According to an optimally tuned hybrid with spin-orbit coupling, CuAlSeS (Pmm2) has a theoretical bandgap energy of 2.54 eV.

According to DFT (r2SCAN), Rb2P3 (Fddd) has a volume of 32.3 Å³ per atom. Measurements on Rb2P3 (Fmmm) find a volume of 31.77 Å³/atom (diffraction).

According to r²SCAN+rVV10, Cd2AsI (I-42d) has an effective mass of electrons of 0.12 mₑ.

At the DFT (r2SCAN) level, Y4AsSe3 (I4/mmm) shows a volume of 24.1 Å³ per atom.

At the r²SCAN+rVV10 level, Tl2WO3(TeO3) (R3m) shows a magnetic moment of 0.00 μB per atom.

At the DFT (PBEsol) level, PdSb2 (Fm-3m) shows a volume of 23.3 Å³ per atom. When PdSb2 (Pa-3) is measured, the volume is 22.51 Å³/atom (diffraction).

According to DFT (r2SCAN), NaCuCl2 (I4/mcm) (no spin) has a volume of 19.3 Å³ per atom.

At the DFT (r2SCAN) level, CaPd (Cmcm) shows a ρ_calc of 5.24 g cm⁻³, a formation energy ΔEcp relative to the most competing phases of -10 meV per atom, a cohesion energy of 3.76 eV atom⁻¹ and a density of states at the Fermi energy of 0.30 per eV per atom.

At the r²SCAN+rVV10 level, Na2CdGeS4 (I-4) shows a volume of 24.2 Å³ per atom.

At the DFT (r2SCAN) level, neodymium tantalate (P21/c) shows a high-frequency relative permittivity of 4.66, a frequency of the lowest Γ-point optical mode of 48 cm-1, a highest phonon frequency at Γ with the non-analytical term correction of 862 cm-1 and a mean polar phonon frequency of 127 cm-1. When NdTaO4 (M-type fergusonite, I2/a, C2/c) is measured, the electronic permittivity is 4.57 (ceramic, 300 K, infrared reflectivity fit).

At the r²SCAN+rVV10, for the best-conducting or the mean polarisation level, HfTe3 (P21/m) shows an Epl of the lowest plasmon mode (best-conducting or average polarization) of 17.88 eV.

According to DFT (r2SCAN), Au3Tl2Sb2 (P2/m) has a volume of 27.9 Å³ per atom.